{"formula": "1T-hafnium diselenide", "xc": "vdW-DF-cx", "mean atomic volume [Å3/atom]": 24.4}
{"formula": "Ti6AuZn", "sg": "Fm-3m", "xc": "r²SCAN", "mean atomic volume [Å3/atom]": 16.6}
{"formula": "Pb2Sb2Te5", "sg": "P-3m1", "xc": "r2SCAN+rVV10", "mean atomic volume [Å3/atom]": 33.6}
{"formula": "Sn2O3 (tin sesquioxide)", "sg": "R-3", "xc": "optB86b-vdW", "mean atomic volume [Å3/atom]": 17.1}
{"formula": "Ga27As26N", "sg": "P1", "xc": "HSEsol", "mean atomic volume [Å3/atom]": 21.8}
{"formula": "MgAg2Au", "sg": "I4/mmm", "xc": "r²SCAN", "mean atomic volume [Å3/atom]": 17.4}
{"formula": "Cu2SnBr6", "sg": "R-3", "xc": "r2SCAN+rVV10", "mean atomic volume [Å3/atom]": 26.7}
{"formula": "K3NdAs2S8", "sg": "C2/c", "measured": "volume 27.57 Å³/atom (180 K, diffraction)", "xc": "r2SCAN+rVV10", "mean atomic volume [Å3/atom]": 27.2}
{"formula": "PtAg6", "sg": "R-3m", "xc": "r²SCAN", "mean atomic volume [Å3/atom]": 17.0}
{"formula": "tau-boride Ti3Co20B6", "xc": "r²SCAN", "mean atomic volume [Å3/atom]": 9.9}
{"formula": "Chevrel phase LiMo6Se8", "xc": "r²SCAN", "mean atomic volume [Å3/atom]": 20.9}
{"formula": "RaCd2V2O8", "sg": "I4_1/acd", "xc": "r2SCAN+U", "mean atomic volume [Å3/atom]": 14.7}
{"formula": "anticotunnite magnesium silicide", "measured": "Mg2Si (Fm-3m): volume 21.34 Å³/atom (diffraction)", "xc": "r²SCAN", "mean atomic volume [Å3/atom]": 19.4}
{"formula": "Pb16Ti15RuO48", "sg": "I4mm", "xc": "r²SCAN", "mean atomic volume [Å3/atom]": 13.0}
{"formula": "CaCuGe2O6", "sg": "C2/c", "measured": "CaCuGe2O6 (P21/c): volume 11.71 Å³/atom (150 K, diffraction)", "xc": "r²SCAN", "mean atomic volume [Å3/atom]": 11.9}
{"formula": "W2AlB2", "sg": "Cmmm", "xc": "r²SCAN", "mean atomic volume [Å3/atom]": 11.1}
{"formula": "Sr2Zn2As3", "sg": "C2/m", "measured": "volume 23.86 Å³/atom (173 K, diffraction)", "xc": "r2SCAN+rVV10", "mean atomic volume [Å3/atom]": 23.6}
{"formula": "K3Nb(O2)4 (potassium tetraperoxoniobate)", "sg": "I-42m", "xc": "r²SCAN", "mean atomic volume [Å3/atom]": 15.0}
{"formula": "Sr3CaMn3TiO12", "sg": "Pma2", "xc": "HSE06", "mean atomic volume [Å3/atom]": 10.9}
{"formula": "zinc-blende tin telluride", "case": "without spin polarization", "measured": "SnTe (Fm-3m): volume 31.45 Å³/atom (diffraction)", "xc": "HSEsol", "mean atomic volume [Å3/atom]": 44.6}
{"formula": "Mg8Cd16OSe15S8", "sg": "P1", "xc": "HSEsol", "mean atomic volume [Å3/atom]": 25.3}
{"formula": "Ba2SnTe3", "sg": "C2/c", "xc": "r2SCAN+rVV10", "mean atomic volume [Å3/atom]": 40.2}
{"formula": "CaHgF4", "sg": "P4/mmm", "xc": "r2SCAN+rVV10", "mean atomic volume [Å3/atom]": 13.7}
{"formula": "Rb2SiSeS2", "sg": "P-1", "xc": "r2SCAN+rVV10", "mean atomic volume [Å3/atom]": 30.5}
{"formula": "half-Heusler LiGaSn", "sg": "F-43m", "xc": "r²SCAN", "mean atomic volume [Å3/atom]": 21.1}
{"formula": "MnTiSe4", "sg": "P2/m", "xc": "r2SCAN+rVV10", "mean atomic volume [Å3/atom]": 21.7}
{"formula": "SnH4 (stannane)", "sg": "C2/c", "xc": "rev-vdW-DF2", "mean atomic volume [Å3/atom]": 15.9}
{"formula": "YAg7Al5", "sg": "Imm2", "xc": "r²SCAN", "mean atomic volume [Å3/atom]": 17.4}
{"formula": "Mg3Ga2Se6", "sg": "P1", "xc": "r2SCAN+rVV10", "mean atomic volume [Å3/atom]": 25.5}
{"formula": "NaReO4 (sodium perrhenate)", "sg": "I4_1/a", "xc": "r2SCAN+rVV10", "mean atomic volume [Å3/atom]": 13.3}
{"formula": "CaZn7O8", "sg": "P3m1", "xc": "HSE06", "mean atomic volume [Å3/atom]": 12.5}
{"formula": "Cu2SiTeS2", "sg": "Cmc2_1", "xc": "r²SCAN", "mean atomic volume [Å3/atom]": 20.1}